Simulation summary

compound, space group, case, measured, method, remark, result
MgCdZn2O4, "P3m1, no. 156", -, -, GGA-PBE, -, ΔEf -1.6 eV/atom
CsNa5S6, "Amm2, no. 38", -, -, DFT-LDA, -, mh* (harmonic average over directions) 1.124 m₀
CoPtPdNi, "Cmmm, no. 65", -, -, EAM (force field), without LO-TO splitting, highest-frequency Γ mode without LO–TO splitting 259 cm⁻¹
Mg4ZrSnO8, "P2/m, no. 10", "biaxial ε∥ = +4.5%, (001) plane", -, HSE06@PBE, -, calculated bandgap 4.7 eV
Zr3WRu2Si3, "Amm2, no. 38", "biaxial ε∥ = +1.5%, (100) plane", -, MACE-MPA-0 (machine-learned potential), -, volume per atom 16 A^3/atom
alpha-BiI, -, C2/m starting geometry (form 2), "band gap = 0.17 eV (roughly, a direct gap, at 80 K, by angle-resolved photoemission, on a single crystal)", PBE+D3(BJ), -, calculated bandgap 0.5 eV
Nb2S3Se, P3m1, at 1.5 GPa, -, DFT-LDA, -, density of states within about 0.2 eV of the Fermi energy 0.898 states/eV per atom
SrAl2HfO6, "R32, no. 155", at p = 3 GPa, -, SevenNet-0 (machine-learned potential), -, volume per atom 10 A^3/atom
Fe3PtNi8, Pmmm, -3% biaxial strain in the (001) plane, -, GGA-PBEsol, -, net magnetization 1.1 μB per atom
Pb2SnTiO6, "P4/mmm, no. 123", -, -, PBE+rVV10L, -, volume per atom 13 A^3/atom
Cs2TiGe3O9, "P63/m, no. 176", "biaxial ε∥ = -0.75%, (0001) plane", -, GGA-PBE, -, strain along the (0001) plane normal 0.402 %
chalcopyrite CuGaTe2, -, "biaxial ε∥ = -0.8%, (001) plane", "unstrained CuGaTe2 (chalcopyrite, I-42d): band gap = 1.24 eV (direct)", DFT-LDA, doubtful: the gap is so narrow that the bands may be crossed or inverted, calculated minimum direct band gap 0.081 eV
MnNi2Si, P4/mmm, -, -, DFT-LDA, doubtful: it includes the strain energy of another functional's geometry, E − E(Fm-3m ordering) 127.6 meV/atom
ordered W0.75Mo0.25O3, "I4mm, no. 107", -, -, PW91, doubtful: it includes the strain energy of another functional's geometry, ΔEf -2.2 eV/atom
Ba4Al2TaNbO12, I4/mmm, -, -, DFT-LDA, -, calculated bandgap 0.5 eV
TaZn3, "Pm-3m, no. 221", -, -, r²SCAN+rVV10, -, density of states within about 0.2 eV of the Fermi energy 0.293 states/eV per atom; Fermi velocity averaged over the Fermi surface 6.271 10⁵ m/s